First-principles data

Task: estimate the DFT-HSE06 result for a (110) film of Rb2MnCu2Te4 (about 8 Å thick (on the ordered crystal's own axes), with S for the outermost Te).
Answer: net magnetization 0.33 Bohr magnetons per atom

Task: estimate the DFT-HSE06 result for neutral platinum on the magnesium site in Mg$_2$Pt$_6$B in P4/mmm, tetragonal (36-atom simulation cell).
Answer: electronic DOS in a window of about ±0.4 eV centered on the Fermi energy 0.447 states/eV per atom

Q: What does r2SCAN+D3(BJ) give for the (11-20) surface of In4AlP4Sb in Cm (4.2 Å film)?
A: The CBM depth below vacuum is 3.57 eV.

Task: estimate the DFT-HSE06 result for the (11-20) surface of PdAuIn in R-3m (6.6 Å film).
Answer: theoretical band gap E$_g$ 0.00 eV

Q: What does DFT-HSE06 give for Cd$_3$AsI$_3$ in Pm, monoclinic?
A: The theoretical widest band gap in the vicinity of the Fermi level is 1.790 eV and the theoretical gap between the highest occupied and lowest unoccupied levels is 1.790 eV.

Q: What does DFT-PBEsol give for Cr$_4$NiGaS$_8$ in F$\bar{4}$3m, cubic?
A: The electronic DOS in a window of about ±0.4 eV centered on the Fermi energy is 0.440 states/eV per atom, the near-E$_F$ spin polarization is 57.56 % and the largest local magnetic moment (spin contribution) is 2.588 μ_B.

Q: What does DFT-HSE06 give for LN-type ZnSnO$_3$?
A: The cell volume per atom is 11.2 Å³ per atom.

Task: estimate the DFT-HSE06 result for a neutral native sulfur interstitial in Cd$_6$SSe$_2$Te$_3$ in Pmm2, orthorhombic (relative to the pure elements, supercell of 24 atoms).
Answer: formation enthalpy 0.86 eV

Q: What does SevenNet-l3i5 (machine-learned potential) give for SrRu$_2$O$_6$ in P$\bar{3}$1m, trigonal?
A: The formation energy is -1.44 eV atom⁻¹.

Q: What does TM give for a (110)-oriented surface of CaMgAuIn in Cmc2$_1$, orthorhombic (8.2 Å thick layer) (remark: doubtful)?
A: The electronic DOS in a window of about ±0.2 eV centered on the Fermi energy is 0.557 states/eV per atom.

Task: estimate the DFT-PBEsol result for Ni2B in Fm-3m.
Answer: bulk modulus 252 GPa
Measurements on Ni2B (I4/mcm) find a bulk modulus of 236.8 GPa (powder, high-pressure X-ray diffraction).

Task: estimate the MS-B86bl result for Cr in Im-3m.
Answer: electronic DOS in a window of about ±0.4 eV centered on the Fermi energy 0.683 states/eV per atom